Computed values

InAl₂N₂P in P3m1, substitutional C on the N site (C_N) (next to 3 Al and 1 In), x_C = 12.5% / PBEsol / density of states within about 0.4 eV of the Fermi level: 0.090 states/eV per atom
HfZrTaS₆ in Cm, two-dimensional crystal, 2 monolayers / PBE+D3(BJ) / work function: 5.3 eV
MgMnS₂ in Cm, (010) facet, film thickness 7.3 Å / PBE (remark: not the ground state) / magnetic moment: 1.2 μB per atom
W₂Ag in Fmmm, (010) facet, film thickness 11.1 Å / MACE-MPA-0 (machine-learned potential) / surface energy: 1.8 J/m²
GeSb2STe3 in R3m, Au substituting for Ge, 1 in 4 / r²SCAN+rVV10 / substitution energy: 0.5 eV
CoNiCu in P3m1, neutral missing Ni atom (v_Ni), 27-atom supercell, elemental reference states / PET-OMat-S (machine-learned potential) / formation energy: 1.6 eV
VW₂N₃ in Amm2, (010) facet, film thickness 7.1 Å / r²SCAN+SOC / work function: 4.6 eV
ordered Sc₀.₆In₀.₄N in R3̄m / PET-MAD-S 1.6+D3(BJ) (machine-learned potential) / shear modulus (Hill average): 137.1 GPa / Young's modulus (Hill average): 336.2 GPa / elastic constant C11: 406.3 GPa / elastic constant C12: 110.4 GPa / elastic constant C13: 99.60 GPa / elastic constant C33: 407.1 GPa
Sb2SeTe2 in Pm, (010) surface, 14.7 Å film / PBE / surface energy: 0.3 J/m²
BaFeCoAs₂ in I4̄m2 / PBE / density of states within about 0.2 eV of the Fermi level: 0.567 states/eV per atom
Lu₂Si₃N₄O₃ in P4̄2₁m, (100) facet, film thickness 7.6 Å / r2SCAN / electron affinity: 3.0 eV
CrFeSb₂ in P3̄m1, (101̄0) facet, film thickness 6.8 Å / PBEsol / density of states within about 0.2 eV of the Fermi level: 0.938 states/eV per atom / spin polarisation near the Fermi level: -26.26 % / largest spin moment on one atom: 2.853 μB
ordered InP₀.₂₅As₀.₇₅ in P3m1, neutral antisite As on the P sublattice (As_P), 32-atom supercell, elemental reference states / PBE / formation energy: 0.0 eV
niobium diarsenide (NbAs₂) in C2/m, (100) facet, film thickness 16.3 Å / PBE / calculated band gap: 0.0 eV; vs experiment: bulk NbAs2 (C2/m): band gap 0 eV (a metal, no gap)
erlichmanite (osmium(IV) sulfide), (001) facet, film thickness 5.7 Å / LDA / electron affinity: 4.7 eV
zinc-blende GaSb in F-43m, neutral Sb-on-Ga antisite, 32-atom cell, Sb-rich / PBE (remark: doubtful) / formation energy: 1.1 eV